rhombohedral ZnGaInO4 (R3m, rhombohedral), Hg_In defect, 1 in every 4 substituted
functional: DFT (r2SCAN)
a-axis length: 3.325 Å
lattice parameter c: 25.83 Å
average distance from the dopant site to its 6 nearest neighbors: 2.291 Å
per-atom volume change ΔV/V0: 1.122 %

tetradymite-type Sb2SeTe2
functional: HSE06+D3
a-axis length: 4.169 Å
lattice parameter c: 30.29 Å
lab value: a = 4.178, c = 29.896 Å (rhombohedral tetradymite, 300 K, hexagonal setting, powder XRD)

trigonal Cu2Ni5Co3 (P3m1, trigonal), Fe_Co defect (site 3 of 3), dopant: Fe, 8.33%
functional: DFT (r2SCAN)
a-axis length: 2.471 Å
lattice parameter c: 20.42 Å
average distance from the dopant site to its 12 nearest neighbors: 2.495 Å
per-atom volume change ΔV/V0: 0.212 %

Ru4Cu3O12 (Im-3), Sn substituting for Ru, 25% Sn
functional: DFT (r2SCAN)
a-axis length: 7.377 Å
average distance from the dopant site to its 6 nearest neighbors: 2.034 Å
per-atom volume change ΔV/V0: 2.933 %